Computed values

[revPBE+D3(BJ)] cubic lithium sulfide(111) slab, 16.5 Å thick film: ionization energy = 4.61 eV
[r2SCAN] D023 zirconium trialuminide(100) slab (space group No. 139), 6.0 Å thick film: work function = 4.39 eV; vs expt.: ZrAl3 (phase not stated): work function 3.31 eV (1400 K, approximate)
[PBEsol] TiSn3S7Se, Se_S⁰ defect (site 3 of 5) in a sheet, periodic cell with 36 atoms: ionization energy = 6.39 eV
[Stillinger-Weber (force field)] Cd2Zn8Te5SSe4 (space group Pm): shear modulus (Hill average) = 28.43 GPa, Young's modulus (Hill average) = 74.66 GPa, highest zone-centre vibration of the computed cell = 407.2 cm⁻¹, energy of mixing from CdZn4S3Se2 and CdZn4Te3Se2 in the Cm structure = -2.601 meV/atom, Poisson's ratio (Hill average) = 0.313, longitudinal speed of sound in a polycrystal = 4.359 km/s
[revTPSS] Mg2SnSiO6 (space group No. 146), In_Si defect, on 1 of 4 sublattice sites: net spin moment of the cell = 1 μB, largest spin moment on one atom = 0.066 μB
[MACE-MPA-0 (machine-learned potential)] In3PAs2 (space group No. 156), As_In⁰ defect (next to 3 As and 1 P), 24-atom cell, μi = μi(pure element): formation energy = 1.40 eV
[PBE] Si3CGe2(100) slab (space group No. 119), 3.6 Å thick film (remark: doubtful: it includes the strain energy of another functional's geometry): surface energy = 0.77 J/m²
[LDA] Ga2AlNP2 (space group No. 44), P_i⁰ defect, 30-atom cell, μi = μi(pure element) (remark: doubtful: it includes the strain energy of another functional's geometry): formation energy = 0.32 eV
[PBE] tungsten dioxydibromide (space group No. 51), 2D slab, 1 ML (remark: doubtful: it includes the strain energy of another functional's geometry): formation energy = -1.57 eV per atom
[MACE-MPA-0 (machine-learned potential)] zinc-blende cadmium telluride (space group No. 216): volume = 36.8 Å³ per atom; vs expt.: volume 34.01 Å³/atom (diffraction)
[WC] Cd5S2SeTe2 (space group No. 8), Li_i⁰ defect, 30-atom cell, μi = μi(pure element) (remark: doubtful: it includes the strain energy of another functional's geometry): formation energy = -0.52 eV
[PET-OMat-S (machine-learned potential)] Na4Fe3ZnAs4 (space group No. 25): shear modulus (Hill average) = 22.52 GPa, Young's modulus (Hill average) = 56.61 GPa, Poisson's ratio (Hill average) = 0.257
[PBEsol] CoTi, (110)-oriented film, thickness ≈ 12 Å, Al substituted for the outermost Ti: density of states within about 0.2 eV of the Fermi level = 0.813 states/eV per atom, spin polarisation near the Fermi level = 8.71 %, largest spin moment on one atom = 0.331 μB
[EAM (force field)] CoPtNi (space group No. 107): lowest optical phonon at the zone centre (negative if imaginary) = 127.2 cm⁻¹
[PBEsol] Mg2SnSiN4 (space group I-4), In substituting for Si, under +3% of biaxial strain in the (001) plane, 1 in 4: lattice constant a = 4.852 Å, lattice constant c = 8.701 Å, mean distance from the doped site to its 4 nearest neighbours = 2.116 Å, change in volume per atom = 3.587 %
[PBEsol] TaNbO5 (space group No. 11): volume = 13.8 Å³ per atom